Calculated properties

A Bi_Se center (site 7 of 10) in trigonal ZrSnPt₃Se₁₀ (zirconium tin platinum selenide) (No. 156) (substitution level 1/30) was studied in r²SCAN+rVV10, where its substitution energy E_sub equals 0.54 eV.
monoclinic Ga₆PSb₄As (No. 5) was studied in DFT-r2SCAN, where its volume equals 26.2 Å3/atom.
Within DFT-r2SCAN, orthorhombic AgCoF₄ (silver cobalt fluoride) (No. 65) (remark: not the ground state) is found to have a length of lattice vector a of 7.282 Å, a lattice parameter b of 7.298 Å and a c of 3.101 Å.
tetragonal Mg-Rh-Cu compound Mg₄RhCu(100) surface (No. 97) (slab thickness = 6.3 Å) was studied in DFT-r2SCAN, where its WF equals 3.43 eV.
orthorhombic Sr-Ca compound Sr₅Ca(010) surface (No. 59) (slab thickness = 12.5 Å) was studied in DFT-HSE06, where its theoretical energy gap equals 0.00 eV.
An Al_Ni center in hexagonal Sr₂NiCuSb₂ (strontium nickel copper antimonide) (No. 187) (substitution level 1/4) was studied in DFT-HSE06 (remark: doubtful: it includes the strain energy of another functional's geometry), where its substitution energy E_sub equals -0.17 eV.
Within DFT-r2SCAN, HfNb2Mo (F-43m) is found to have a length of lattice vector a of 6.613 Å.
A nanosheet of triclinic HgHI (No. 1) (layer count 2) was studied in r²SCAN+D3(BJ) (remark: doubtful), where its mh* (harmonic average over directions) equals 4.091 m_e.
A neutral Ga_Sb center (next to 2 Al and 2 Ga) in orthorhombic Ga₅Al₂As₃Sb₄ (No. 44) (28-atom supercell, elemental reference states) was studied in SevenNet-l3i5 (machine-learned potential), where its formation energy equals 0.91 eV.
A Sn_Al center (site 2 of 6) in monoclinic Al₆PAs₃Sb₂ (No. 6) (16.7% Sn doping) was studied in DFT-HSE06, where its theoretical maximum gap around the Fermi energy equals 0.672 eV and its theoretical HOMO-LUMO energy gap ΔEHL equals 0.000 eV.
cubic Zr-Pt-Zn-In compound ZrPtZnIn(110) surface (No. 216) (slab thickness = 4.6 Å) was studied in DFT-r2SCAN, where its average nearest-neighbor distance equals 2.764 Å, its geometric slab thickness excluding atomic radii equals 3.502 Å and its shortest interatomic distance d_min equals 2.650 Å.
Within DFT-PBEsol, orthorhombic Sc-Pd-Cu compound ScPdCu(100) surface (No. 63) (slab thickness = 6.4 Å) is found to have a WF of 4.18 eV.
Within DFT-r2SCAN, hexagonal MgCdZnS₃ (magnesium cadmium zinc sulfide) (No. 186) is found to have a volume of 22.5 Å3/atom.
Within HSEsol, tetragonal potassium azide (No. 140) is found to have a volume of 16.1 Å3/atom. Experimentally, it has a volume of 16.62 Å³/atom (diffraction).
Within DFT-r2SCAN, perovskite NaOsO₃(100) surface (slab thickness = 5.4 Å) is found to have a theoretical energy gap of 0.00 eV. In experiments on bulk NaOsO3 (Pnma), the band gap is 0.1 eV (extrapolated to 0 K, by optical conductivity).
The (110) surface of CrZn4 (I4/m) (12.6 Å film) was studied in DFT-HSE06 (remark: doubtful: it includes the strain energy of another functional's geometry), where its specific surface energy equals 0.94 J/m².
monoclinic Cd₂Hg₃SeTe₄ (No. 5) was studied in DFT (LDA), where its volume equals 31.5 Å3/atom.
cubic Nb-Ag compound NbAg (No. 221) was studied in M06-SX, where its theoretical energy gap equals 0.00 eV.
Within DFT-PBEsol, tetragonal Ti-In-Bi compound Ti₅InBi₂(101) surface (No. 140) (slab thickness = 12.0 Å) is found to have a specific surface energy of 1.34 J/m².
A B_C center (4-fold site) in rhombohedral Al₆C₃N₂ (No. 166) (substitution level 1/12) was studied in DFT-PBEsol (remark: doubtful: it includes the strain energy of another functional's geometry), where its substitution energy E_sub equals 2.10 eV.
Within DFT-PBEsol, the (010) surface of orthorhombic MnCoB₂ (manganese cobalt boride) (No. 26) (slab thickness = 11.9 Å) is found to have a magnetic moment per atom of 0.68 μB/atom.
trigonal MgMn₂O₈ (magnesium manganese oxide) (No. 164) was studied in DFT (LDA) (remark: doubtful), where its mh* (harmonic average over directions) equals 2.495 m_e.
Within PET-OMat-S (machine-learned potential), a S_P center (next to 4 In) in tetragonal In₂Al₃P₅ (indium aluminum phosphide) (No. 119) (substitution level 1/25) is found to have a substitution energy E_sub of -0.50 eV.
rhombohedral Sc-Pt-Au-Ag compound Sc₄Pt₂AuAg(112̄0) surface (No. 166) (slab thickness = 11.7 Å) was studied in HISS, where its WF equals 3.70 eV.
A W_Sc center in cubic Sc₄C₃ (scandium carbide) (No. 220) (substitution level 1/16) was studied in TASK, where its 589 nm reflectivity equals 41.00 %, its imaginary refractive index (589 nm) equals 1.288, its refractive index at 193 nm equals 2.035 and its imaginary refractive index (193 nm) equals 1.701.
Within DFT-HSE06, orthorhombic La-Au compound La₂Au(001) surface (No. 62) (slab thickness = 4.7 Å) is found to have a WF of 2.51 eV.
Within DFT-r2SCAN, monoclinic B₂₄C₅As (No. 8) (mid pair) (remark: doubtful: the cells may differ in a second way, such as a distortion that only some of them made, so their differences needn't come from the stated change) is found to have a length of lattice vector a of 10.39 Å, a lattice parameter b of 11.44 Å and a c of 8.910 Å.
Within DFT-HSE06, a Ti_V center in tetragonal V-Ir-Co compound VIr₂Co (No. 123) (substitution level 1/8) is found to have a density of states within about 0.4 eV of the Fermi energy of 0.345 states/eV per atom.
Within HSE12, an As_Bi center (next to 8 Bi and 4 Ca) in tetragonal Ca-La-Bi compound CaLaBi₆ (No. 123) (substitution level 1/24) is found to have a density of states within about 0.4 eV of the Fermi energy of 0.438 states/eV per atom.
A neutral Zr interstitial in ZrWO4 (I41/amd) (24-atom cell) was studied in r²SCAN-L (remark: doubtful: a label or description may not fit the structure that was computed), where its density of states within about 0.4 eV of the Fermi energy equals 0.438 states/eV per atom.
The (001) surface of CaZnSn (Pnma) (11.9 Å film) was studied in HSEsol, where its density of states within about 0.2 eV of the Fermi energy equals 0.189 states/eV per atom.
Within DFT-r2SCAN, a neutral Ta_Al center (site 2 of 2) in monoclinic Al₂TaNbO₈ (aluminum tantalum niobium oxide) (No. 5) (24-atom supercell, elemental reference states) (remark: doubtful) is found to have a formation energy of 3.13 eV.